r2SCAN gives Na4CuO2I2 in Ibam a calculated band gap of 1.44 eV. vdW-DF3-opt2 gives CuScS2 in P3m1 a calculated band gap of 0.85 eV. Experiment gives CuScS2 (P3m1) a band gap of 2.05 eV (powder, diffuse reflection spectroscopy). r2SCAN predicts that MoNi4 in I4/m has a calculated band gap of 0.00 eV. In experiments on it, the band gap is 0 eV (metallic, no gap). r2SCANh predicts that Lu3BeSiAsS6 in P6_3 has a calculated band gap of 2.62 eV. PBE predicts that CeV4Si2N2 in Cmmm has a calculated band gap of 0.00 eV. HSE06 predicts that ZrBrCl in Pnma has a calculated band gap of 1.21 eV. HSE06 gives LiCaAgC4 in Cm a calculated band gap of 3.04 eV. HSE06 predicts that Li2SrMgF6 in R3 has a calculated band gap of 9.50 eV.